Computed values

DFT (PBEsol) gives MnFeGe4 [I422] an average DOS within approximately ±0.2 eV of the Fermi level of 0.543 states/eV per atom, a degree of spin polarisation around E_F of -23.63 % and a largest local spin magnetic moment μ_spin of 1.361 Bohr magnetons.
SevenNet-l3i5 (machine-learned potential) predicts that a (112̄0) slab of PtBaSb [P6̄m2] (6.8 Å film) has a surface energy per unit area of 0.52 J/m².
DFT-LDA predicts that InGaAsBi [R3m] (remark: doubtful: it includes the strain energy of another functional's geometry) has a formation energy per atom of -0.07 eV atom⁻¹.
MACE-MPA-0 (machine-learned potential) predicts that SnZnCTe [R3m] (remark: without LO-TO splitting) has a highest Γ-point phonon frequency of 444 cm⁻¹.
DFT (PBE) gives P_C in Ti₂CN [R3̄m] (1 in 7) an average DOS within approximately ±0.4 eV of the Fermi level of 0.329 states/eV per atom.
revTPSS gives a (112̄0) slab of magnesium tin nitride (MgSnN₂) [P3m1] (8.6 Å film) a calculated E_g of 0.27 eV. Experimentally, bulk MgSnN2 (alloy, Fm-3m) has a band gap of 2.3 eV.
PBEsol0 predicts that Zr2SnGeO8 [I-42m] (remark: doubtful: it includes the strain energy of another functional's geometry) has a mixing energy relative to Zr₃GeO₈ and Sn₃GeO₈ in the I4̄2m structure of 27.52 meV/atom.
DFT (PBEsol) predicts that a (112̄0) slab of Sr₂KAsI₂ [P6̄m2] (6.7 Å film) has an electron affinity (EA) of 2.43 eV.
DFT (PBEsol) gives Li_Mg in MgCNi₃ [Pm3̄m] (12.5% Li) a unit-cell edge length a of 3.765 Å, an avg. dopant–NN distance (12 neighbors) of 2.604 Å and a relative change in volume per atom of -0.658 %.
DFT (PBE) gives Al₂AsSb [Cm] a calculated E_g of 0.39 eV.
PW91 gives HfSeS [Cm] a calculated min. direct gap of 1.476 eV.
r²SCAN+D3(BJ) predicts that a (100) slab of TiZrSr₂O₆ [I4/m] (5.6 Å film) (remark: doubtful: it includes the strain energy of another functional's geometry) has a surface energy per unit area of 1.30 J/m².
SevenNet-0 (machine-learned potential) gives NiPtGe₂ [P2₁/m] an atomic volume of 15.2 Å^3/atom.
rev-vdW-DF2 predicts that a free-standing 2D crystal of Ge₄SSeTe₂ [Pm] (1 layer) has an average electron effective mass of 0.19 m_e.
DFT (PBE) gives Ni₂GeSi [Pmc2₁] a unit-cell edge length a of 3.450 Å, a b-axis length of 5.733 Å, a c of 5.249 Å, a ρ_calc of 6.978 g/cm3, an average nearest-neighbor distance of 2.317 Å and a minimum interatomic distance of 2.289 Å.
DFT (PBE) gives a (110) slab of zinc selenide (ZnSe) (6.0 Å film) an electron affinity (EA) of 3.51 eV. In the lab, the (110) surface of ZnSe (F-43m) shows an electron affinity of 4.12 eV ((110) face, photoemission ionisation energy minus band gap).
r²SCAN+rVV10 gives Pt substituting for Rh in Ru3RhAl4 [Im-3m] (1 in 4) a ΔE_sub of -0.38 eV.
DFT (PBE) gives a (110) slab of Al₄CuPt [Cmme] (6.7 Å film) a surface energy per unit area of 1.12 J/m².
r²SCAN+D3(BJ) predicts that O1-CoO2 [P-3m1] has a total magnetic moment per atom of 0.33 μ_B/atom.
DFT-LDA gives Ge₈S₄Te₃Se [Cm] an average electron effective mass of 0.34 m_e.
DFT-LDA predicts that Mo₂ReO₉ [P3̄m1] has an average DOS within approximately ±0.4 eV of the Fermi level of 0.133 states/eV per atom.
DFT (PBE) gives Al₆P₅N [P31m] an atomic volume of 18.7 Å^3/atom.
r²SCAN+rVV10 gives a (110) slab of galena (lead sulfide) [Fm3̄m] (10.4 Å film) an electron affinity (EA) of 4.26 eV. When PbS (Fm-3m) is measured, the electron affinity is 4.6 eV (300 K).
r2SCAN meta-GGA predicts that the (110) surface of ZnO [F-43m] (6.4 Å film) has a calculated min. direct gap of 1.714 eV. Experiment gives bulk ZnO (zinc blende, F-43m) a band gap of 3.27 eV.